DFT results

Compound; Symmetry; System; Method; Remark; Result; lab value
In₆AsP₅; P3m1, trigonal; -; r2SCAN+rVV10; -; "rigidity modulus 32 GPa; modulus of elasticity in tension 84 GPa"; -
La₄Gd₁₂Al₁₆O₄₇; Pm, monoclinic; -; HSE06; -; calculated energy gap including spin-orbit interaction 2.68 eV; -
ordered SrTe₀.₅Se₀.₅; R-3m, rhombohedral; -; QSGW with the vertex; -; "vertex-corrected QSGW band gap 3.46 eV; minimum direct band gap from QSGW with vertex corrections 4.17 eV"; -
Ga₂Si₃O₉; P-1, triclinic; -; r2SCAN; -; "density 5.11 g cm⁻³; energy above the convex hull of competing phases 169 meV/atom; atomization energy per atom 5.75 eV atom⁻¹"; -
Yb₂Al₄₇B₉₈; P6/m, hexagonal; -; r2SCAN; -; E_f -0.06 eV atom⁻¹; -
YBiMgSiO6; Pc; interstitial Na; r2SCAN, against HSE06's band edges; -; "depth of the donor charge transition level from the CBM 1.07 eV; depth of the defect's deepest level from the nearer band edge 1.07 eV"; -
In₅Ga₂AlAs₈; I-4m2, tetragonal; -; HSE06; -; "calculated energy gap including spin-orbit interaction 0.61 eV; density 5.29 g cm⁻³; energy above the convex hull of competing phases 21 meV/atom"; -
SrBe3O4; P-62c; -; r2SCAN; -; average volume per atom 10.2 Å³/atom; volume = 10.21 Å³/atom (diffraction)
GdBi₇MnGe₇Te₂₀; Cm, monoclinic; (101) facet; r2SCAN+rVV10; -; E_surf 0.39 J/m^2; -
Tl₄HfS₄; P-1, triclinic; -; r2SCAN+rVV10; -; "rigidity modulus 16 GPa; modulus of elasticity in tension 41 GPa"; -
GdGa₂; P6/mmm, hexagonal; elements: metals; r2SCAN; another defect is cheaper; minimum site-exchange energy of two unlike atoms 4.24 eV; -
Ca₃Cu₄MgN₄; P-4m2, tetragonal; -; r2SCAN; -; magnetization M 0.00 μB/atom; -
Li₂BaBi₄O₁₂; C2/m, monoclinic; (001) facet; r2SCAN+rVV10; -; "semilocal ionisation potential IP = E_vac − E_V 7.39 eV; electron affinity at the semilocal level 5.71 eV"; -
MnN; P4; (001) surface; r2SCAN; -; r2SCAN molecular adsorption energy of H₂O -0.47 eV; -
CuBeAl₂GeAs₃S₂; C222, orthorhombic; carriers: holes; HSE06; -; "smallest eigenvalue of the HSE06 hole effective mass tensor 0.53 m_e; largest principal hole effective mass (HSE06) 1.21 m_e; assured HSE06 hole DOS effective mass 0.59 m_e; HSE06 hole complexity factor 0.8; assured hole complexity factor calculated with the HSE06 hybrid functional 0.8; minimum vertical separation between the two highest valence bands near the VBM (HSE06) 0.08 eV"; -
Ta₂W₂As; P4/nmm, tetragonal; -; r2SCAN; -; bulk modulus B 150 GPa; -
KNb₂₄C₁₂O₈; P-3m1, trigonal; -; r2SCAN; -; "area-weighted mean surface energy from the Wulff construction 0.53 J/m^2; surface area fraction of the dominant form on the equilibrium crystal shape 80 %; flatness of the minimum-surface-energy crystal shape 8.65; equilibrium crystal shape (ECS) elongation 1; sphericity of the equilibrium crystal shape 0.46"; -
TiMo₂In₂C₂; P6₃/mmc, hexagonal; (0001) facet; the study of adsorption in HSE06 (starting from r2SCAN's structures); -; energy of hydrogen adsorption with the Heyd–Scuseria–Ernzerhof (HSE06) functional 0.00 eV; -
TiV₂MoO₁₀; P2₁, monoclinic; -; HSE06; -; calculated direct band gap 3.40 eV; -
KPd₄Pt₄Si₈; P4, tetragonal; -; r2SCAN; -; "rigidity modulus 48 GPa; modulus of elasticity in tension 127 GPa"; -
Li₂ScHfN₃; P2₁/m, monoclinic; -; HSE06; -; "calculated direct band gap 2.47 eV; calculated energy gap including spin-orbit interaction 2.32 eV"; -
Y₃SiN₄F; I4/mcm, tetragonal; (112) facet; r2SCAN; -; E_surf 1.42 J/m^2; -
Cs2Cu6S5; I4/mmm; (001) surface; r2SCAN; -; E_surf 0.33 J/m^2; -
ZnBe3Te4; P3m1; (10-10) surface; r2SCAN+rVV10; -; E_surf 0.46 J/m^2; -
LBGO; P3₁, trigonal; -; r2SCAN; -; magnetization M 0.00 μB/atom; -
Al2S3; R-3c; -; r2SCAN; -; bulk modulus B 106 GPa; -
Zr₉N₁₀; P6₃/mmc, hexagonal; -; r2SCAN; -; magnetization M 0.00 μB/atom; -
CaSiTeO₆; P312, trigonal; -; r2SCAN+U, scaled to measurement; -; E_em(Mn²⁺) from r²SCAN+U 2.40 eV; -
Zr₆SiBr₁₂; R-3, rhombohedral; -; HSE06; -; calculated bandgap energy 0.37 eV; -
RhIrPt; Pmmn, orthorhombic; -; r2SCAN; -; "rigidity modulus 148 GPa; modulus of elasticity in tension 382 GPa"; -
Rb₂SeS₄; C2, monoclinic; -; r2SCAN+rVV10; -; calculated bandgap energy 1.63 eV; -
RbIn9As8Te2; R3m; -; r2SCAN+rVV10; -; E_f -0.38 eV atom⁻¹; -